monoclinic Ba₃LaCuAs₄ (barium lanthanum copper arsenide) (Cm, #8) was studied in r2SCAN, where its V/N equals 30.5 Å3/atom.

AlBMo MAB phase was studied in r2SCAN, where its V/N equals 11.6 Å3/atom. Experiment gives AlBMo (Cmcm) a volume of 11.61 Å³/atom (diffraction).

orthorhombic BiScO₂ (bismuth scandium oxide) (Fmm2, #42) was studied in r2SCAN+rVV10, where its V/N equals 16.8 Å3/atom.

orthorhombic Ta-Mn-Fe compound Ta₂Mn₃Fe (Cmcm, #63) was studied in r2SCAN, where its V/N equals 13.6 Å3/atom.